Computed values

strontium monoxide (SrO), (10-11)-oriented slab, about 15 Å thick by DFT (PBEsol) -> cell parameter a 4.236 angstrom, lattice parameter b 12.58 angstrom, nearest-neighbor distance averaged over all atoms 2.387 angstrom, out-of-plane distance between the outermost atoms 13.52 angstrom
BaSrCu (P1, triclinic), Zn atom occupying a Cu lattice site (ZnCu) (site 2 of 2), 1 in 12 by DFT (PBEsol) -> cell parameter a 4.326 angstrom, lattice parameter b 7.435 angstrom, c lattice constant 8.031 angstrom, mean dopant-site bond length (CN = 2) 2.467 angstrom, change in average atomic volume 0.230 %
Sr5AgO6 (C2/m) by r2SCAN meta-GGA -> cell parameter a 6.349 angstrom, lattice parameter b 10.63 angstrom, c lattice constant 6.345 angstrom
MnS6F2 (C2/m, monoclinic) by HSE06+D3 (remark: not the ground state) -> cell parameter a 9.016 angstrom, lattice parameter b 10.95 angstrom, c lattice constant 3.544 angstrom, ρ 2.708 g/cc, nearest-neighbor distance averaged over all atoms 2.079 angstrom, conventional-cell β 90.20 °
hexagonal tungstic oxide (P6/mmm, hexagonal) by r2SCAN meta-GGA -> cell parameter a 7.381 angstrom, c lattice constant 3.797 angstrom; vs experimental value: a = 7.298, c = 3.899 Å (diffraction)
Ag3Cu (R-3m, rhombohedral) by r2SCAN meta-GGA -> cell parameter a 2.850 angstrom, c lattice constant 27.20 angstrom, ρ 10.08 g/cc, nearest-neighbor distance averaged over all atoms 2.727 angstrom, shortest interatomic distance d_min 2.685 angstrom
La2Rh4GaAs3 (C222, orthorhombic), Pt atom occupying a Rh lattice site (PtRh) (site 2 of 3), 1 in 12 by r2SCAN meta-GGA -> cell parameter a 6.024 angstrom, lattice parameter b 6.056 angstrom, c lattice constant 10.19 angstrom, mean dopant-site bond length (CN = 4) 2.582 angstrom, change in average atomic volume 0.520 %
FrY2F7 (Cmmm, orthorhombic), O atom occupying a F lattice site (OF) (site 2 of 3), 1 in 21 by HSE06 hybrid DFT -> cell parameter a 7.012 angstrom, lattice parameter b 11.71 angstrom, c lattice constant 4.440 angstrom, mean dopant-site bond length (CN = 2) 2.281 angstrom, change in average atomic volume 0.528 %
actinium oxybromide (AcOBr) (P4/nmm, tetragonal), Se atom occupying a Br lattice site (SeBr), 25% Se by r2SCAN meta-GGA -> cell parameter a 4.303 angstrom, c lattice constant 7.679 angstrom, mean dopant-site bond length (CN = 18) 3.716 angstrom, change in average atomic volume 0.856 %
AlGaN2 (P3m1, trigonal), Zn atom occupying a Ga lattice site (ZnGa), 1 in 9 by r2SCAN meta-GGA -> cell parameter a 3.142 angstrom, c lattice constant 5.122 angstrom, mean dopant-site bond length (CN = 4) 2.005 angstrom, change in average atomic volume 0.288 %
Ti2VIr3 (P4/mmm) by r2SCAN meta-GGA -> cell parameter a 2.863 angstrom, c lattice constant 10.63 angstrom, ρ 13.79 g/cc, nearest-neighbor distance averaged over all atoms 2.674 angstrom, shortest interatomic distance d_min 2.646 angstrom
Sn3GeSi2 (Cm, monoclinic) by r2SCAN meta-GGA -> cell parameter a 14.09 angstrom, lattice parameter b 4.281 angstrom, c lattice constant 12.13 angstrom
MnPd14Au (P4/mmm), Cu substituting for Pd (site 3 of 5), 1 in 28 by DFT (PBEsol) -> cell parameter a 5.487 angstrom, c lattice constant 7.750 angstrom, mean dopant-site bond length (CN = 12) 2.717 angstrom, change in average atomic volume -0.558 %
HfTiNi2Si2 (Pmn21, orthorhombic) by r2SCAN meta-GGA -> cell parameter a 3.712 angstrom, lattice parameter b 6.265 angstrom, c lattice constant 7.074 angstrom
MgCoAs (Pnma, orthorhombic), In atom occupying a Mg lattice site (InMg), 1 in 8 by DFT (PBEsol) -> cell parameter a 6.444 angstrom, lattice parameter b 3.996 angstrom, c lattice constant 6.792 angstrom, mean dopant-site bond length (CN = 16) 2.993 angstrom, change in average atomic volume 1.821 %
MoSn2O6 (P42/mnm, tetragonal), F atom occupying an O lattice site (FO) (site 1 of 2), 1 in 24 by r2SCAN meta-GGA -> cell parameter a 4.730 angstrom, c lattice constant 9.672 angstrom, mean dopant-site bond length (CN = 3) 2.195 angstrom, change in average atomic volume 0.835 %
Ga4GeSb2Se (I-42m, tetragonal), Sn atom occupying a Sb lattice site (SnSb), 1 in 10 by r2SCAN meta-GGA -> cell parameter a 5.947 angstrom, c lattice constant 11.90 angstrom, mean dopant-site bond length (CN = 4) 2.588 angstrom, change in average atomic volume -0.007 %
YPdSn (P31m) by r2SCAN meta-GGA -> cell parameter a 7.497 angstrom, c lattice constant 4.016 angstrom
stannite-type AZTS, Ru atom occupying a Sn lattice site (RuSn), 1 in 4 by r2SCAN meta-GGA -> cell parameter a 5.450 angstrom, c lattice constant 12.09 angstrom, mean dopant-site bond length (CN = 4) 2.243 angstrom, change in average atomic volume -2.108 %
dimagnesium silicate (Mg2SiO4) (I-42d, tetragonal) by HSE06 hybrid DFT -> cell parameter a 6.955 angstrom, c lattice constant 6.503 angstrom
W3MoS6Te2 (P-6m2) by rev-vdW-DF2 -> cell parameter a 3.254 angstrom, c lattice constant 25.69 angstrom
RhPd2Cu5 (I4/mmm) by r2SCAN meta-GGA -> cell parameter a 3.846 angstrom, c lattice constant 13.77 angstrom, ρ 10.33 g/cc, nearest-neighbor distance averaged over all atoms 2.560 angstrom, shortest interatomic distance d_min 2.541 angstrom
K3TaSeTe3 (R3m), Ti substituting for Ta, 1 in 4 by r2SCAN meta-GGA -> cell parameter a 12.16 angstrom, c lattice constant 7.092 angstrom, mean dopant-site bond length (CN = 4) 2.569 angstrom, change in average atomic volume -0.584 %
Ba3Sr2In4 (P-3m1, trigonal), K atom occupying a Sr lattice site (KSr), 1 in 8 by r2SCAN meta-GGA -> cell parameter a 5.977 angstrom, c lattice constant 11.19 angstrom, mean dopant-site bond length (CN = 14) 3.975 angstrom, change in average atomic volume 1.142 %